Computed values

Calculations on Ga2AlAs3 [No. 157] with PET-OMat-S (machine-learned potential) yield a cell volume per atom of 23.7 A^3/atom.
Calculations on stannite Cu2HgSnSe4 [I-42m] with N12 yield a cell volume per atom of 24.5 A^3/atom. Measurements on Cu2HgSnSe4 (I-42m) find a volume of 24.25 Å³/atom (diffraction).
With PET-OMat-S (machine-learned potential), we obtain for Li2BaCaAs2 [P-3m1] a cell volume per atom of 23.9 A^3/atom.
With rev-vdW-DF2, we obtain for YNiB2 [Amm2] a cell volume per atom of 13.5 A^3/atom.